[MACE-MPA-0 (machine-learned potential)] Ti3VO8 in Cmmm, #65, -1.2% biaxial strain in the (001) plane: mean atomic volume = 10 Å³ per atom
[rev-vdW-DF2] Ga3AlB2N6 in Cm, #8: mean atomic volume = 13 Å³ per atom
[PET-MAD-S 1.6 (machine-learned potential)] FeB-type TiSi in Pnma: mean atomic volume = 15 Å³ per atom
[LDA] GeS (germanium monosulfide) in Cmcm, #63: mean atomic volume = 19 Å³ per atom; vs experiment: GeS (Pnma): volume = 20.54 Å³/atom (diffraction)
[MACE-MPA-0 (machine-learned potential)] WReS6 in P4/m, #83: mean atomic volume = 21 Å³ per atom
[PBEsol] vacancy-ordered double perovskite potassium hexaiodoplatinate in Fm-3m, #225: mean atomic volume = 38 Å³ per atom; vs experiment: K2PtI6 (P4/mnc): volume = 37.90 Å³/atom (diffraction)
[PET-MAD-S 1.6 (machine-learned potential)] rock-salt indium arsenide in Fm-3m, #225, +0.8% uniaxial strain along [110]: mean atomic volume = 23 Å³ per atom; vs experiment: unstrained InAs (F-43m): volume = 27.79 Å³/atom (diffraction)
[PBE] Zr4Mn2C in Fd-3m: mean atomic volume = 17 Å³ per atom
[PBEsol] VTaNbO6 in C2/m, #12: mean atomic volume = 11 Å³ per atom
[PET-OMat-S (machine-learned potential)] Ca2TiSiO6 in Fm-3m, #225, +1.5% biaxial strain in the (001) plane: mean atomic volume = 11 Å³ per atom; vs experiment: unstrained Ca2TiSiO6 (Fm-3m): volume = 10.17 Å³/atom (diffraction)
[r2SCAN] AlSc2N3 in P-3m1: mean atomic volume = 10 Å³ per atom
[PET-MAD-S 1.6 (machine-learned potential)] ordered Ga0.5Al1.5O3 in Cm, #8: mean atomic volume = 10 Å³ per atom